DFT results

Ba4P3 [Pbam] by r²SCAN and r²SCAN+rVV10 => optical permittivity ε$_{opt}$ 8.00, ionic part of the relative permittivity 15.2, real part of the refractive index 2.83, linear birefringence 0.103, electronic zero-frequency reflectivity R(0) 0.228, α$_{e}$ 39.1 Å³ per formula unit
Sr2SnO2S2 [C2/m] by r2SCAN => optical permittivity ε$_{opt}$ 4.69, ionic part of the relative permittivity 12.7, real part of the refractive index 2.17, linear birefringence 0.249, electronic zero-frequency reflectivity R(0) 0.136, α$_{e}$ 18.4 Å³ per formula unit
TeO2 [P-1] by r2SCAN => optical permittivity ε$_{opt}$ 4.61, ionic part of the relative permittivity 14.4, real part of the refractive index 2.15, linear birefringence 0.412, electronic zero-frequency reflectivity R(0) 0.133, α$_{e}$ 6.17 Å³ per formula unit; vs lab value: TeO2 (alpha, tetragonal paratellurite, P41212): electronic permittivity 5.38 (single crystal, along c, 300 K, FT-IR reflectance); TeO2 (phase not stated): refractive index 2.26 (at 633 nm, circularly polarised light); TeO2 (tellurite, Pbca): size of the birefringence 0.35 (single crystal, at 671 nm)
CaV$_{2}$O$_{5}$ [Pmmn, No. 59] by HSE06 => optical permittivity ε$_{opt}$ 3.82, real part of the refractive index 1.95, linear birefringence 0.087, electronic zero-frequency reflectivity R(0) 0.104, α$_{e}$ 11.6 Å³ per formula unit
KNaThF$_{6}$ [P-3, No. 147] by r2SCAN => optical permittivity ε$_{opt}$ 2.21, ionic part of the relative permittivity 5.32, real part of the refractive index 1.49, linear birefringence 0.004, electronic zero-frequency reflectivity R(0) 0.038, α$_{e}$ 9.25 Å³ per formula unit
Ba$_{2}$Pd(PO$_{4}$)$_{2}$ [C2/m, No. 12] by HSE06 => optical permittivity ε$_{opt}$ 2.83, real part of the refractive index 1.68, linear birefringence 0.121, electronic zero-frequency reflectivity R(0) 0.065, α$_{e}$ 19.2 Å³ per formula unit
Sr$_{5}$CaTe$_{6}$ [C2/m, No. 12] by r²SCAN and r²SCAN+rVV10 => optical permittivity ε$_{opt}$ 5.46, ionic part of the relative permittivity 5.02, real part of the refractive index 2.34, linear birefringence 0.001, electronic zero-frequency reflectivity R(0) 0.160, α$_{e}$ 62.0 Å³ per formula unit
Au$_{2}$B$_{2}$SeS$_{3}$ [C2, No. 5] by HSE06 => optical permittivity ε$_{opt}$ 8.43, real part of the refractive index 2.90, linear birefringence 0.285, electronic zero-frequency reflectivity R(0) 0.238, α$_{e}$ 22.8 Å³ per formula unit